Simulation summary

Sc-Ni-Ag compound Sc2NiAg (P4/mmm)
functional: vdW-DF-cx
electronic density of states near the Fermi level (within about 0.2 eV): 0.786 states/eV per atom
⟨vF⟩: 4.306 10⁵ m/s

WC-type tungsten mononitride, shear strain of +2.25% between the [0001] and [1-100] directions
functional: hybrid DFT (HSE06)
electronic density of states near the Fermi level (within about 0.2 eV): 0.428 states/eV per atom
⟨vF⟩: 8.348 10⁵ m/s
strain energy: 1.900 meV per atom
τ: 2.985 GPa

Ti-Au-Al compound TiAuAl (P-6m2)
functional: DFT (LDA)
electronic density of states near the Fermi level (within about 0.2 eV): 0.821 states/eV per atom
⟨vF⟩: 2.954 10⁵ m/s

Ti-Ru-Cu compound Ti4Ru3Cu (Pmmm)
functional: DFT (PBEsol)
electronic density of states near the Fermi level (within about 0.2 eV): 0.624 states/eV per atom
arithmetic mean of the Voigt and Reuss shear moduli: 74.59 GPa
E_Hill: 199.8 GPa
Poisson's ratio (Voigt–Reuss–Hill average): 0.340
longitudinal wave speed cL in a polycrystal: 6.111 km s⁻¹
transverse acoustic velocity vT in polycrystalline form: 3.012 km s⁻¹

Ge3S2Se2Te2 (P3m1), in the unit cell of Sn3S2Se2Te2
functional: rVV10
electronic density of states near the Fermi level (within about 0.2 eV): 0.740 states/eV per atom

HfZn2Sb (I-4m2)
functional: PBEsol+SOC
electronic density of states near the Fermi level (within about 0.2 eV): 0.335 states/eV per atom
⟨vF⟩: 5.738 10⁵ m/s

copper arsenide Cu2As (Fm-3m), in the unit cell of Rh2As
functional: HSE12
electronic density of states near the Fermi level (within about 0.2 eV): 0.280 states/eV per atom
⟨vF⟩: 11.30 10⁵ m/s

Sc-Co-Sn compound ScCo2Sn (Fm-3m), (001) plane strained biaxially by +3%
functional: r2SCAN+rVV10
electronic density of states near the Fermi level (within about 0.2 eV): 0.583 states/eV per atom
⟨vF⟩: 3.400 10⁵ m/s
spin polarization near the Fermi level: -6.18 %
largest on-site spin moment: 0.958 μB
strain energy: 20.47 meV per atom
mean in-plane normal stress in the tension-positive convention: 7.046 GPa
lab value: unstrained ScCo2Sn (Fm-3m): ordered moment = 0.55 μB (for Co, magnetization at 5 K)

Ta-Ni-Co compound TaNiCo4 (F-43m)
functional: r2SCAN+rVV10
electronic density of states near the Fermi level (within about 0.2 eV): 1.181 states/eV per atom
spin polarization near the Fermi level: -59.67 %
largest on-site spin moment: 1.730 μB

Ga5N4Sb (R3m)
functional: r2SCAN+SOC
remark: doubtful
electronic density of states near the Fermi level (within about 0.2 eV): 0.122 states/eV per atom

In2SiBi2 (C2/m)
functional: hybrid DFT (HSE06)
remark: doubtful
electronic density of states near the Fermi level (within about 0.2 eV): 0.391 states/eV per atom

W-Cu compound WCu4 (I4/m)
functional: DFT (r2SCAN)
electronic density of states near the Fermi level (within about 0.2 eV): 0.641 states/eV per atom
isotropically averaged Drude plasma energy: 3.279 eV
Drude plasma frequency for light polarized in the basal plane: 3.253 eV
ħω_p,c: 3.329 eV
product of resistivity and electron mean free path, averaged over directions: 14.09 10⁻¹⁶ Ω m²
ρ0λ within the basal plane: 14.34 10⁻¹⁶ Ω m²

Hf2WPd (P4/mmm), +4.5% uniaxial strain along [110]
functional: LDA+SOC
electronic density of states near the Fermi level (within about 0.2 eV): 0.731 states/eV per atom
⟨vF⟩: 3.625 10⁵ m/s

ordered HgS0.4Se0.2Te0.4 (C2/m), in the unit cell of Sn5S2SeTe2
functional: hybrid DFT (HSE06)
electronic density of states near the Fermi level (within about 0.2 eV): 0.164 states/eV per atom

scandium lithium indium silicide Sc3LiIn3Si2 (P-62m), in the unit cell of Sc3CuIn3Si2
functional: r2SCAN+D3(BJ)-ATM+SOC
electronic density of states near the Fermi level (within about 0.2 eV): 0.419 states/eV per atom

Nb2Ni3 (Immm), on the lattice of Nb2Pt3
functional: DFT (PBEsol)
electronic density of states near the Fermi level (within about 0.2 eV): 0.955 states/eV per atom

CaNiGeSi2 (I4mm)
functional: SCAN
electronic density of states near the Fermi level (within about 0.2 eV): 0.267 states/eV per atom

CrSn4 (Im-3m), on the lattice of CrAl4
functional: DFT (r2SCAN)
electronic density of states near the Fermi level (within about 0.2 eV): 0.385 states/eV per atom
spin polarization near the Fermi level: 23.56 %
largest on-site spin moment: 1.875 μB

Ag-Ni-Al compound Ag3NiAl4 (P4/mmm)
functional: LDA (VWN)
electronic density of states near the Fermi level (within about 0.2 eV): 0.339 states/eV per atom

Ca-Mg-Au compound CaMgAu2 (P4/mmm), shear strain of +1.2% between the [100] and [001] directions
functional: DFT (PBEsol)
electronic density of states near the Fermi level (within about 0.2 eV): 0.399 states/eV per atom
⟨vF⟩: 8.256 10⁵ m/s
strain energy: 0.257 meV per atom
τ: 0.351 GPa

Hf2PtSSe5 (P3m1), under 4 GPa pressure
functional: LDA (VWN)
electronic density of states near the Fermi level (within about 0.2 eV): 0.126 states/eV per atom

Ti2MoAl5 (Pmm2)
functional: hybrid DFT (HSE06)
electronic density of states near the Fermi level (within about 0.2 eV): 0.336 states/eV per atom
arithmetic mean of the Voigt and Reuss shear moduli: 83.81 GPa
E_Hill: 207.3 GPa
Poisson's ratio (Voigt–Reuss–Hill average): 0.237
longitudinal wave speed cL in a polycrystal: 7.448 km s⁻¹
transverse acoustic velocity vT in polycrystalline form: 4.375 km s⁻¹

Ba2AlAu (P3m1)
functional: DFT (LDA)
electronic density of states near the Fermi level (within about 0.2 eV): 1.127 states/eV per atom
⟨vF⟩: 2.495 10⁵ m/s

HgTaPd (P4/nmm)
functional: optB88-vdW
electronic density of states near the Fermi level (within about 0.2 eV): 0.427 states/eV per atom

HfB (Cmcm)
functional: revTPSS
electronic density of states near the Fermi level (within about 0.2 eV): 0.520 states/eV per atom
⟨vF⟩: 4.290 10⁵ m/s

Ag-Al compound Ag4Al3 (Immm)
functional: r2SCAN+SOC
electronic density of states near the Fermi level (within about 0.2 eV): 0.241 states/eV per atom

Cu3S2Se (R3m)
functional: DFT (r2SCAN)
electronic density of states near the Fermi level (within about 0.2 eV): 0.781 states/eV per atom

manganese gallium germanide MnGaGe (P4/nmm)
functional: LDA+SOC
electronic density of states near the Fermi level (within about 0.2 eV): 0.718 states/eV per atom
largest on-site spin moment: 2.080 μB
maximum absolute local orbital moment: 0.029 μB
lab value: ordered moment = 1.66 μB (Cu2Sb type, for Mn, M(I) site)

Sr-Al-Au compound Sr2AlAu (Amm2)
functional: MS-B86bl
electronic density of states near the Fermi level (within about 0.2 eV): 0.753 states/eV per atom
⟨vF⟩: 4.033 10⁵ m/s

Zr2W2C3 (Imm2), on the lattice of Ti2W2C3
functional: vdW-DF2
electronic density of states near the Fermi level (within about 0.2 eV): 0.379 states/eV per atom

Ag-Co-Al compound Ag3CoAl4 (P4/mmm)
functional: optB86b-vdW
electronic density of states near the Fermi level (within about 0.2 eV): 0.400 states/eV per atom
spin polarization near the Fermi level: -15.14 %
largest on-site spin moment: 0.555 μB

TiSnS2Se2 (Pm), under 6 GPa pressure
functional: optB88-vdW
electronic density of states near the Fermi level (within about 0.2 eV): 0.260 states/eV per atom